Simulation summary

Task: estimate the DFT (r2SCAN) result for Gd2AuAl6Si4 (R-3m).
Answer: field gradient Vzz (Gd) 0.16 ×10²¹ V/m², quadrupole coupling size (Gd) 4.87 MHz, highest NQR line (Gd) 2.44 MHz, field gradient Vzz (Au) 7.75 ×10²¹ V/m² and field gradient's asymmetry (Au) 0.00

Task: estimate the r2SCAN+rVV10 result for Rb2AuTaS4 (Fddd).
Answer: quadrupole coupling size (Au) 204 MHz and highest NQR line (Au) 103 MHz

Task: estimate the DFT (r2SCAN) result for Ba4AuN (Cmcm).
Answer: field gradient Vzz (Au) 10.1 ×10²¹ V/m², field gradient's asymmetry (Au) 0.53, quadrupole coupling size (Au) 133 MHz and highest NQR line (Au) 69.7 MHz

Q: What does DFT (r2SCAN) give for TiMnAu4 (P4/mmm) (remark: elastically unstable)?
A: The elastic constant (C11) is 145 GPa, the elastic constant (C12) is 154 GPa, the elastic constant (C13) is 121 GPa, the elastic constant (C33) is 219 GPa, the elastic constant (C44) is 58.8 GPa and the elastic constant (C66) is 98.3 GPa.

Q: What does r2SCAN+U give for CoSeO4·H2O (C2/c) (at a temperature of 300 K)?
A: The lattice thermal conductivity is 3.9 W/(m K), the isotopically pure lattice thermal conductivity is 3.9 W/(m K), the lattice thermal conductivity in 100 nm grains is 3.0 W/(m K), the lattice thermal diffusivity is 1.6 mm²/s and the heat capacity weighted anharmonic linewidth percent of frequency is 2.4.

Task: estimate the r2SCAN+U result for MnPtSnO6 (P4_2nm) (at a temperature of 300 K).
Answer: median speed (heat carriers) 3.5 km/s

Q: What does r2SCAN with spin–orbit coupling give for hafnium disulfide (P6_3/mmc) (remark: The undoped crystal's own electrons and holes change the coefficient by 10 μV/K or more up to 10¹⁸ per cm³ at 900 K, and the second set's often at heavier doping and lower temperature too. Those values hang on the gap, and on giving electrons and holes the same relaxation time. r2SCAN usually makes a gap too narrow. HSE06 gives these bands a gap of 1.82 eV)?
A: The undoped Seebeck coefficient with scattering by density of states (600 K) is -558 μV/K.

Task: estimate the DFT (r2SCAN) result for MgHg2 (I4/mmm).
Answer: field gradient Vzz (Hg) -18.2 ×10²¹ V/m² and field gradient's asymmetry (Hg) 0.00

Task: estimate the r2SCAN with HSE06 band edges result for W incorporated on the Nb sublattice in corundum-type Mg4Nb2O9 (optimal growth conditions for forming the defect).
Answer: formation energy with Fermi level in mid gap -0.82 eV

Q: What does DFT (r2SCAN) give for Cu2IrO6 (Pnnm)?
A: The field gradient Vzz (Ir) is -14.3 ×10²¹ V/m² and the field gradient's asymmetry (Ir) is 0.19.

Q: What does DFT (r2SCAN) give for Ca2TmPaO6 (R3) (remark: 4f levels left out)?
A: The formation energy with spin-orbit coupling is -3.695 eV/atom.

Task: estimate the DFT (r2SCAN) result for Zr3CoIr2Ga2Al (Amm2).
Answer: quadrupole coupling size (Ir) 802 MHz and highest NQR line (Ir) 403 MHz

Task: estimate the DFT (r2SCAN) result for Au2Ga2Se3S (C2).
Answer: rms displacement at 298 K (Se, a) 0.126 Å, rms displacement at 298 K (Se, b) 0.107 Å, rms displacement at 298 K (Se, c) 0.122 Å, rms displacement at 298 K (S, a) 0.106 Å, rms displacement at 298 K (S, b) 0.109 Å and rms displacement at 298 K (S, c) 0.133 Å

Q: What does r2SCAN+U give for CaCu5-type EuCu5?
A: The Curie temperature is 87 K, the mean field temperature is 96 K, the Curie Weiss temperature is 96 K, the magnon bandwidth is 8.5 meV, the spin wave stiffness is 44 meV Å² and the exchange stiffness is 1.5 pJ/m.
Experiment gives EuCu5 (P6/mmm) a Curie temperature of 57 K.

Q: What does r2SCAN with spin–orbit coupling give for RhPt2 (I4/mmm)?
A: The orbital moments (spins along c, Rh) is 0.053 μB, the orbital moments (spins along c, Pt) is 0.078 μB, the orbital moments (spins along a, Rh) is 0.042 μB and the orbital moments (spins along a, Pt) is 0.077 μB.

Task: estimate the r2SCAN+rVV10 result for La4AuSeS2 (P2/m).
Answer: field gradient Vzz (Au) -15.1 ×10²¹ V/m², field gradient's asymmetry (Au) 0.73, quadrupole coupling size (Au) 200 MHz and highest NQR line (Au) 109 MHz